compound & symmetry & system & theory & remark & bulk modulus [GPa] & experiment \\
\hline
W6Os7 & R-3m & - & PET-OMat-S (machine-learned potential) & - & 323 & - \\
CoPt2Pd & P4/mmm & - & PET-OMat-S (machine-learned potential) & - & 191 & - \\
Be$_2$Si$_2$NAs$_3$ & C2, monoclinic & - & SevenNet-l3i5 (machine-learned potential) & - & 91 & - \\
PdSnSe4 & C2/m & started as P-1 & r²SCAN+rVV10 & - & 44 & - \\
YSiGe & P-6m2, hexagonal & 100% unlike-species pairs, P-6m2 ordering & PBEsol & - & 80 & - \\
VNiSb$_2$ & P6$_3$/mmc, hexagonal & - & MACE-MPA-0 (machine-learned potential) & - & 89 & - \\
Ni3In2Bi & P6/mmm & P6/mmm order with 33% unlike pairs & MACE-MPA-0 (machine-learned potential) & - & 81 & - \\
strontium monoxide (SrO) & P6$_3$/mmc, hexagonal & - & N12 & doubtful & 76 & SrO (Fm-3m): bulk modulus = 91.2 GPa \\
Pd$_8$Ta & I4/mmm, tetragonal & - & SevenNet-0 (machine-learned potential) & - & 165 & - \\
CuV$_3$N & Pm-3m, cubic & - & PBEsol & - & 235 & - \\
PbSrTe$_2$ & P4/mmm, tetragonal & using the CaPbTe$_2$ cell parameters & PBEsol & - & 53 & - \\
MnH2 & No. 60 & lattice fixed to that of MgH2 & PET-OMat-S (machine-learned potential) & - & 2 & - \\
C$_{13}$P$_2$ & R-3m, rhombohedral & - & PET-MAD-S 1.6 (machine-learned potential) & - & 356 & - \\
CaPbTe2 & P4/mmm & - & PBEsol & - & 43 & - \\
PtGe$_7$SeTe$_7$ & Cm, monoclinic & - & PET-OMat-S (machine-learned potential) & - & 27 & - \\
Bi$_2$LiK$_2$Rb$_3$ & R-3m, rhombohedral & - & PET-OMat-S+D3(BJ) (machine-learned potential) & - & 13 & - \\
Ga$_2$InB$_3$As$_6$ & P3m1, trigonal & - & PBEsol & - & 87 & - \\
Au$_3$Ba$_6$Sb$_2$As & C2/m, monoclinic & ordered, space group C2/m & PBEsol & - & 38 & - \\
MgPb$_3$O & Pm-3m, cubic & - & MACE-MPA-0 (machine-learned potential) & - & 56 & - \\
Ir$_2$Ta & Fd-3m, cubic & - & PBEsol & - & 322 & - \\
Ba$_3$SiAlSn$_2$ & Imm2, orthorhombic & - & PBEsol & - & 36 & - \\
Bi$_4$Se$_3$ & C2/m, monoclinic & - & r²SCAN & - & 23 & - \\
Cu$_4$Zr$_6$HfY & I4mm, tetragonal & - & PBEsol & - & 110 & - \\
Gd3Co2Zn & P4/mmm & on the lattice of Lu3Co2Zn & PBEsol & - & 112 & - \\
Al$_2$InVBa$_2$S$_8$ & P-42m, tetragonal & using the Sr$_2$VInAl$_2$S$_8$ cell parameters & r²SCAN & - & 49 & - \\
Pd$_3$ScCd$_2$ & P4/mmm, tetragonal & - & PBEsol & - & 132 & - \\
Mg$_6$S$_5$Se & C2/m, monoclinic & - & vdW-DF2 & - & 66 & - \\
Ga$_5$Sb$_2$AsS$_3$ & Pmm2, orthorhombic & - & PBEsol & - & 38 & - \\
NiMn$_2$PdPt$_2$Co$_2$ & C2/m, monoclinic & - & r²SCAN & - & 178 & - \\
Mo$_4$Ta$_3$ & I4/mmm, tetragonal & - & PET-OMat-S (machine-learned potential) & - & 228 & - \\
Sr2HgPAs & Cmc21 & - & SevenNet-0 (machine-learned potential) & doubtful: it relaxed to a cell whose proportions differ from the given one's by over 8% & 32 & - \\
CoIrSr$_2$Si$_2$ & P-4m2, tetragonal & - & optB88-vdW & - & 43 & - \\